Simulation summary

[non-SCC DFTB (tight binding)] fluorite-type SiO2 [Fm-3m]: total energy with respect to the P41212 structure = 1594 meV per atom
[rev-vdW-DF2] Sn4S3Se5 [#8], (010) biaxial strain, ε = -1.5%: strain energy E_s = 2.763 meV per atom, mean in-plane stress σ_∥ (positive = tensile) = -1.153 GPa
[PET-OMat-S (machine-learned potential)] RhNi2Ag [P3m1] (remark: without LO-TO splitting): highest Γ-point phonon frequency = 263 cm-1
[PBEsol] Pt2STe, sheet, +1% uniaxial strain along a shortest lattice vector: average nearest-neighbour interatomic distance = 2.451 angstrom, thickness d from the bottommost to the topmost atom = 3.858 angstrom, shortest Te–neighbor distance in the first coordination shell = 2.578 angstrom, longest Te bond length in the first coordination shell = 2.579 angstrom, in-plane transverse strain = -0.614 %
[PBEsol] In2GeSiO7 [Cm] (remark: doubtful): hole effective mass (harmonic mean over directions) = 2.240 m0
[r2SCAN] MgCd4Zn3O8 [Pm]: lattice parameter a = 8.131 angstrom, unit-cell edge length b = 3.395 angstrom, lattice constant c = 8.142 angstrom, volumetric mass density = 5.921 g/cm3, average nearest-neighbour interatomic distance = 2.027 angstrom, conventional-cell β = 95.20 deg
[PBEsol] hcp Ti: near-Fermi-level density of states (DOS, window half-width ≈ 0.2 eV) = 1.054 states/eV per atom, G_H = 43.60 GPa, isotropic Young's modulus in the Voigt–Reuss–Hill (VRH) scheme = 116.6 GPa, elastic constant C11 = 177.9 GPa, elastic constant C12 = 94.91 GPa, elastic constant C13 = 83.12 GPa [observed: shear modulus = 46 GPa (ultrasonic pulse-echo), Young's modulus = 106 GPa (hcp), C11 = 162.4 GPa (single crystal, 300 K), C12 = 90 GPa (α (hcp), single crystal, 298 K), C13 = 69 GPa (α, hexagonal close-packed, single crystal, 298 K, adiabatic)]
[SevenNet-0 (machine-learned potential)] SnS2 [#87], -0.75% [001] uniaxial strain: atomic volume = 28.3 Å³ per atom
[SCAN] YbMg2SbBi [P3m1], -2.25% uniaxial strain along [0001]: m_e* = 0.25 m0
[r2SCAN] In2TeSe, sheet (remark: doubtful): electron affinity (EA) = 4.09 eV
[PBE] NaLuO2 [#141]: lowest ω_opt(Γ) (< 0 if imaginary) = 82.08 cm-1
[PBE] NbAg [#129], (001) biaxial strain, ε = -0.5%: near-Fermi-level density of states (DOS, window half-width ≈ 0.2 eV) = 0.806 states/eV per atom, Fermi velocity averaged over the Fermi surface = 4.006 10⁵ m/s
[PBEsol] β-Mg2Si: lowest ω_opt(Γ) (< 0 if imaginary) = 259.1 cm-1
[SevenNet-l3i5 (machine-learned potential)] ReTaAs3 [Cm]: G_H = 35.15 GPa, isotropic Young's modulus in the Voigt–Reuss–Hill (VRH) scheme = 95.63 GPa
[PBE] Si4GeC3 [#215], (001) biaxial strain, ε = -1%: atomic volume = 12.7 Å³ per atom
[PBEsol] Ruddlesden-Popper Sr2TiO4 [#139]: atomic volume = 13.4 Å³ per atom [observed: volume = 13.58 Å³/atom (diffraction)]
[PBEsol] LaYGa2O6 [#123]: volumetric mass density = 6.849 g/cm3, average nearest-neighbour interatomic distance = 2.070 angstrom, lattice parameter a = 5.420 angstrom, lattice constant c = 3.824 angstrom, mean distance d_avg of the 6 nearest atoms from the Ga site = 1.915 angstrom
[PBEsol] InGaAl4N6 [#8], -0.75% [100] uniaxial strain: strain energy E_s = 0.557 meV per atom, applied uniaxial stress (σ > 0 for tension) = -1.989 GPa
[SevenNet-l3i5+D3(BJ) (machine-learned potential)] WSnS4 [#187]: G_H = 27.38 GPa, isotropic Young's modulus in the Voigt–Reuss–Hill (VRH) scheme = 70.92 GPa, elastic constant C11 = 163.0 GPa, elastic constant C12 = 73.83 GPa, elastic constant C13 = 16.54 GPa, elastic constant C33 = 62.82 GPa
[HSE06@PBE] PtSe2, nanosheet, +4% in-plane uniaxial strain perpendicular to the shortest lattice vector, other dimensions fixed: calculated bandgap = 1.76 eV
[PBEsol] Hf4NbTa5Si6 [#143]: formation energy per atom = -0.66 eV/atom
[PBE] CdHg3S3Te [#25]: calculated bandgap = 0.00 eV
[LDA] GaBNSb [#160]: formation energy per atom = -0.08 eV/atom
[r2SCAN] Hg2Cr2OF6 [I41/amd]: largest atomic spin magnetic moment = 3.260 μ_B
[PBEsol] Rb3CoF6 [#139]: formation energy per atom = -2.35 eV/atom
[LDA] t-HfO2, at p = 3 GPa: lowest ω_opt(Γ) (< 0 if imaginary) = 112.8 cm-1
[PET-OMat-S (machine-learned potential)] CoPt2Ni [Cmmm], -0.75% biaxial strain in the (100) plane (remark: not the ground state): strain energy E_s = 1.724 meV per atom, mean in-plane stress σ_∥ (positive = tensile) = -2.785 GPa
[LDA] B1 SnC: near-Fermi-level density of states (DOS, window half-width ≈ 0.2 eV) = 0.433 states/eV per atom, Fermi velocity averaged over the Fermi surface = 6.695 10⁵ m/s
[SevenNet-0 (machine-learned potential)] antiperovskite Ca3NBi [#221]: lowest ω_opt(Γ) (< 0 if imaginary) = 79.35 cm-1
[PBE] Cu4ClI3 [#8], strained +1.8% in shear between [001] and [010]: m_e* = 0.16 m0
[PBEsol] La4HfZr2O12 [#148], -1% [11-20] uniaxial strain: hole effective mass (harmonic mean over directions) = 1.103 m0, strain energy E_s = 0.989 meV per atom, applied uniaxial stress (σ > 0 for tension) = -2.231 GPa
[optB88-vdW] CsCl-type SiRu: atomic volume = 12.9 Å³ per atom